Q: What does DFT-PBE give for monoclinic PbSi2 (Cm) (constrained to the SnSi2 lattice)?
A: The density of states within about 0.4 eV of the Fermi level is 0.195 states/eV per atom.

Q: What does DFT-PBEsol give for tetragonal LaYAl2O6 (I-42m) (3 GPa)?
A: The volume is 10.3 Å³ per atom.

Q: What does DFT-r2SCAN give for Pb10S9Se (C2/m)?
A: The volume is 26.9 Å³ per atom.

Q: What does DFT-PBE give for monoclinic Nb2O5 (niobium(V) oxide) (P2/m)?
A: The volume is 14.1 Å³ per atom.
As measured, Nb2O5 (C2/c) has a volume of 11.91 Å³/atom (diffraction).

Task: estimate the DFT-PBEsol result for Cs2AuPCl6 (P4/mmm).
Answer: volume 26.5 Å³ per atom

Q: What does DFT-PBEsol give for Pb2P2O7 (P21/c) (+4.5% biaxial strain in the (001) plane)?
A: The hole mass (harmonic mean over directions) is 1.270 m_e, the energy relative to the unstrained cell is 10.01 meV/atom and the mean in-plane stress, positive in tension is 2.224 GPa.

Q: What does HSE06@PBE give for trigonal ordered W0.5Mo0.5Se1.5Te0.5 (P3m1) (-2.4% (0001) biaxial strain)?
A: The computed band gap is 1.07 eV.

Task: estimate the DFT-PBEsol result for tetragonal Sb (antimony) (P4/mmm).
Answer: volume 28.7 Å³ per atom
In the lab, Sb (R-3m) shows a volume of 30.14 Å³/atom (diffraction).

Q: What does PBE+D3(BJ) give for rhombohedral Ca2PI (R-3m)?
A: The volume is 28.5 Å³ per atom.
Experimentally, it has a volume of 29.75 Å³/atom (diffraction).

Task: estimate the DFT (LDA) result for orthorhombic ordered Mg0.5Cd0.5Te (Pmn2_1) (remark: doubtful: it includes the strain energy of another functional's geometry).
Answer: energy of formation -0.56 eV per atom

Q: What does SevenNet-0 (machine-learned potential) give for C14 YMg2 (P6_3/mmc)?
A: The energy of formation is -0.09 eV per atom.
When it is measured, the formation enthalpy is -36.01 kJ/mol (calorimetry).

Task: estimate the SCAN result for orthorhombic TiVSi2 (Pmmm) (strained +3.6% in shear between [100] and [010]).
Answer: density of states within about 0.2 eV of the Fermi level 0.636 states/eV per atom and mean Fermi velocity 4.118 10⁵ m/s